| Formula | Space group | measured | Method | Result |
|---|---|---|---|---|
| AgAsF4 | P4/mmm | - | DFT (r2SCAN) | electron effective mass m* 0.50 m_e |
| arsenic(II) sulfide | C2/c | volume 25.08 Å³/atom (diffraction) | SCAN+rVV10 | average volume per atom 25.0 Å3/atom |